We ran r²SCAN+D3(BJ) on Ga5AlN3P3 (space group Cm, #8) and found that its E_f is -0.38 eV per atom.

When PtPdRb4Se4 (space group C2/m, #12) is calculated with r2SCAN meta-GGA, the E_f is -1.06 eV per atom.

When ZnZr2Si (space group P4/mmm, #123) is calculated with r2SCAN meta-GGA, the E_f is -0.39 eV per atom.

We ran DFT (PBEsol) on Rb2KNbO4 (space group I-42m) and found that its E_f is -2.17 eV per atom.

We ran r²SCAN+SOC on AgTiZr4 (space group P4/mmm, #123) and found that its E_f is 0.00 eV per atom.

When Si3C (space group P-3m1, #164) is calculated with DFT (PBEsol), the E_f is 0.28 eV per atom.

When In3AlP3As (space group R3m) is calculated with revTPSS (remark: doubtful: it includes the strain energy of another functional's geometry), the E_f is -0.25 eV per atom.

In the lab, TaYO4 (M' monoclinic, P2/c) shows a formation enthalpy of -2067 kJ/mol (powder, 298 K, oxide melt solution calorimetry with literature oxide enthalpies). When TaYO4 (space group I-4m2, #119) is calculated with SCAN+rVV10, the E_f is -3.52 eV per atom.

When ZnCdMg2Se4 (space group P-4m2, #115) is calculated with DFT-LDA, the E_f is -0.87 eV per atom.

When Ba4Zn2BiAsSb2 (space group Pm) is calculated with r2SCAN meta-GGA, the E_f is -0.99 eV per atom.

When Pt2Co3Cu (space group P2/m, #10) is calculated with DFT (PBEsol), the E_f is 0.02 eV per atom.

When SrCsP (space group P4/nmm, #129) is calculated with PET-OMat-S+D3(BJ) (machine-learned potential), the E_f is -0.76 eV per atom.